Within HSE06@PBE, a (110)-oriented slab of MgO (approx. thickness 10 Å, Zn instead of the outermost Mg) is found to have a calculated band gap of 2.9 eV.
Within hybrid DFT (HSE06), a (11-20) slab of Ge3Si in P3m1 (film thickness: 9.9 Å, termination: H) is found to have a calculated band gap of 1.8 eV.
Within r2SCAN+rVV10, TaVMo2O11 in R3m is found to have a calculated band gap of 1.5 eV.
Within hybrid DFT (HSE06), an isolated sheet of Hf3Se2S4 is found to have a calculated band gap of 1.7 eV.
B3 AlP was studied in DFT (PBEsol), where its calculated band gap equals 1.5 eV. When it is measured, the band gap is 2.41 eV (adamantine, 300 K).
Within HSE06@PBE, a (11-20) slab of GaAl2P3 in P3m1 (film 3.9 angstroms in thickness) is found to have a calculated band gap of 2.9 eV.
Within HSE06@PBE, Li2CO3 in C2/m is found to have a calculated band gap of 6.6 eV. In the lab, Li2CO3 (C2/c) shows an optical gap of 7.5 eV (roughly, between 7.1 and 7.6 eV by the onset's assumed shape, at 295 K, by reflection electron energy loss spectroscopy).
A (10-10)-oriented slab of GaAs (approx. thickness 10 Å, P instead of the outermost As) was studied in HSE06@PBE, where its calculated band gap equals 1.9 eV.
CsTlSnCl6 in F-43m was studied in DFT (PBEsol), where its calculated band gap equals 2.5 eV.
An isolated sheet of Cd2In2O5 in P-3m1 (2L) was studied in PBE+D4, where its calculated band gap equals 0.7 eV.
Within HSE06@PBE, a sheet of InGaSe2 in C2/m (1 layer) is found to have a calculated band gap of 2.0 eV.
The (11-20) surface of In3As2Sb in P3m1 (6.6 Å film) was studied in HSE03, where its calculated band gap equals 0.7 eV.
Within DFT (LDA), a (0 1 0) slab of Rh2SiGe in Pmc21 (film 12.9 angstroms in thickness) is found to have a calculated band gap of 0.0 eV.
Within DFT (r2SCAN), a (0 1 0) slab of Ti5Nb in Cm (film 5.7 angstroms in thickness) is found to have a calculated band gap of 0.0 eV.
A (11-20) slab of GeSiCSn in R3m (film 3.7 angstroms in thickness) was studied in DFT (PBE), where its calculated band gap equals 0.8 eV.
Within DFT (LDA), a (0 0 1) slab of α-cristobalite SiO2 in P41212 (film 8.6 angstroms in thickness) is found to have a calculated band gap of 3.7 eV. Experiment gives bulk SiO2 (quartz, P3121) a band gap of 9.0 eV (approximate).
A (0 0 1) slab of GeO2 in Pa-3 (film 7.1 angstroms in thickness) was studied in PBEsol+D3, where its calculated band gap equals 1.5 eV. Experiment gives bulk GeO2 (rutile, P42/mnm) a band gap of 4.6 eV.
A (0001) slab of CaMg2Bi2 in P-3m1 (film 15.2 angstroms in thickness) was studied in PBEsol+D3(BJ), where its calculated band gap equals 0.7 eV.
ZrNb3C2N2 in P3m1 was studied in DFT (r2SCAN), where its calculated band gap equals 0.0 eV.
PbSO3 in P21/m was studied in DFT (PBEsol), where its calculated band gap equals 3.2 eV.
Within HSE06@PBE, A-La2O3 is found to have a calculated band gap of 5.7 eV. Experimentally, it has a band gap of 6.0 eV.
A (1 0 0) slab of MoSi2-type FeAl2 in I4/mmm (film 8.9 angstroms in thickness) was studied in r2SCAN+rVV10 (remark: doubtful), where its calculated band gap equals 0.0 eV.
Within PBE+D3(BJ), B1 KF is found to have a calculated band gap of 6.0 eV. When it is measured, the band gap is 11.0 eV.
Within MS2, Ba2ZrTiO6 in P4/mmm is found to have a calculated band gap of 2.7 eV. When Ba2ZrTiO6 (alloy, Pm-3m) is measured, the band gap is 3.3 eV (diffuse reflectance).
Sn2Sb2Se5 in Cm was studied in DFT (PBEsol), where its calculated band gap equals 0.0 eV.
GeSi7 in Cm was studied in PBE0@PBE, where its calculated band gap equals 1.7 eV.
A (1 0 0) slab of InAl2SbAs2 in Imm2 (film 6.3 angstroms in thickness) was studied in hybrid DFT (HSE06), where its calculated band gap equals 0.7 eV.
The (001) surface of Na2S in Pnma (12.5 Å film) was studied in RPBE, where its calculated band gap equals 2.0 eV.
Within DFT (PBEsol), In3Al2P3As2 in Cm is found to have a calculated band gap of 1.0 eV.
Within DFT (PBE), NaCuAs in P63/mmc is found to have a calculated band gap of 0.0 eV.
Within HSE06+D3(BJ), InGa4As2P3 in P1 is found to have a calculated band gap of 2.0 eV.
An isolated sheet of 4H-SnSe2 in P63mc (1 layer thick) was studied in HSE06@PBE, where its calculated band gap equals 1.4 eV. In experiments on bulk SnSe2 (phase not stated), the band gap is 1.0 eV (single crystal, indirect).